wurtzite GaP(10-10) slab in P6<sub>3</sub>mc, no. 186, 6.6 Å thick film
functional: DFT (r2SCAN)
VBM depth below vacuum: 5.5 eV
measured: GaP (F-43m): ionisation energy 5.86 eV

ordered Cd<sub>0.2</sub>Zn<sub>0.8</sub>Te(11-20) slab in R3m, no. 160, 4.3 Å thick film
functional: DFT-PBEsol
surface energy σ: 0.3 J m-2

SnK<sub>2</sub>As<sub>2</sub> in C2/c, no. 15, point defect Bi<sub>Sn</sub>, substituted fraction x = 1/6
functional: DFT-PBEsol
remark: doubtful: it relaxed to a cell whose proportions differ from the given one's by over 8%
calculated largest spacing between adjacent energy levels near the Fermi level: 0.457 eV
calculated energy separation between the highest filled and lowest empty states: 0.097 eV

CaRuO3 in Pnma, (100) surface, 8.3 Å film
functional: DFT (r2SCAN)
magnetization M: 0.4 μB/atom

VTiO<sub>4</sub> in P-42<sub>1</sub>m, no. 113, neutral point defect Vac<sub>O</sub> (next to 2 Ti and 1 V), 24-atom cell, chemical potentials of the pure elements
functional: DFT (r2SCAN)
remark: doubtful: it includes the strain energy of another functional's geometry
defect formation enthalpy ΔH<sub>f</sub>: 3.7 eV

CuZn in R-3m, (11-20) surface, 3.9 Å film
functional: MACE-MPA-0 (machine-learned potential)
surface energy σ: 1.1 J m-2

MgZn2-type Os<sub>2</sub>Zr(10-10) slab, 9.0 Å thick film
functional: DFT (r2SCAN)
nearest-neighbor distance averaged over all atoms: 2.632 Å
geometric slab thickness excluding atomic radii: 7.590 Å
shortest nearest-neighbor distance: 2.396 Å

CuO(101) slab in P4<sub>2</sub>/mmc, no. 131, 5.0 Å thick film
functional: DFT-PBEsol
surface energy σ: 0.6 J m-2

HfIrSi2 in Pmn21
functional: DFT-PBE
formation energy: -0.6 eV atom⁻¹

zinc-blende HgSe in F-43m, no. 216
functional: DFT-PBE
bulk modulus B: 43 GPa
measured: bulk modulus 50 GPa

ordered Sc<sub>0.5</sub>In<sub>0.25</sub>Al<sub>0.25</sub>N in C2/m, no. 12, point defect Sr<sub>Sc</sub>, substituted fraction x = 1/8
functional: DFT-PBE
unit cell dimension a: 10.45 Å
unit-cell parameter b: 3.225 Å
c lattice constant: 5.581 Å
⟨d⟩ from the doped site to its 6 NNs: 2.446 Å
ΔV/V (per-atom volumes): 3.432 %

ordered Ta<sub>0.5</sub>Nb<sub>0.5</sub>Cr<sub>2</sub> in F-43m, no. 216
functional: DFT (r2SCAN)
DOS within ~0.4 eV of E<sub>F</sub>: 0.980 states/eV per atom

ordered Mg<sub>0.25</sub>Cd<sub>0.25</sub>Zn<sub>0.5</sub>O in P1, no. 1
functional: PBE+D3
V/N: 13 Å³/atom

ordered Ge<sub>0.5</sub>Si<sub>4.5</sub>C in Cm, no. 8
functional: r2SCAN+SOC
DOS within ~0.4 eV of E<sub>F</sub>: 0.087 states/eV per atom

ordered K<sub>0.5</sub>Rb<sub>0.5</sub>H in P4/mmm, no. 123
functional: DFT (r2SCAN)
unit cell dimension a: 4.132 Å
c lattice constant: 5.848 Å

w-InN(11-20) slab, 7.0 Å thick film
functional: DFT-PBE
calculated E<sub>g</sub> (direct): 0.670 eV
measured: bulk InN (wurtzite, P63mc): band gap 0.7 eV (298 K, approximate)

orthorhombic CrB(001) slab, 5.8 Å thick film
functional: DFT-PBEsol
DOS within ~0.2 eV of E<sub>F</sub>: 0.767 states/eV per atom
spin polarization near the Fermi level: 25.41 %

wurtzite GaN(10-10) slab in P6<sub>3</sub>mc, no. 186, 5.5 Å thick film
functional: DFT-PBEsol
calculated band gap: 1.9 eV
measured: bulk GaN (wurtzite, P63mc): band gap 3.39 eV (298 K)

ZnNa<sub>6</sub>Ge<sub>2</sub> in C2/m, no. 12
functional: DFT (r2SCAN)
unit cell dimension a: 9.664 Å
unit-cell parameter b: 5.187 Å
c lattice constant: 8.985 Å
ρ<sub>calc</sub>: 2.611 g/cm^3
nearest-neighbor distance averaged over all atoms: 2.814 Å
lattice parameter β (conventional cell): 100.1 °

Si<sub>2</sub>CN<sub>4</sub> in Aea2, no. 41
functional: non-SCC DFTB (tight binding)
V/N: 12 Å³/atom

Ni<sub>3</sub>CoSi<sub>8</sub> in C2/m, no. 12, point defect Pt<sub>Ni</sub> (site 2 of 2), substituted fraction x = 1/9
functional: rSCAN
DOS within ~0.4 eV of E<sub>F</sub>: 0.174 states/eV per atom

AlIn<sub>2</sub>PAs<sub>2</sub> in Cm, no. 8
functional: PBE+D3(BJ)
calculated band gap: 0.6 eV

Heusler TiAlRu2 in Fm-3m, neutral Ti vacancy, 32-atom cell
functional: SCAN
remark: doubtful
DOS within ~0.4 eV of E<sub>F</sub>: 0.712 states/eV per atom

BiSb3Te6 in Pm, sheet, 2 layers
functional: PET-OMat-S+D3(BJ) (machine-learned potential)
cleavage energy E<sub>cl</sub>: 0.4 J m-2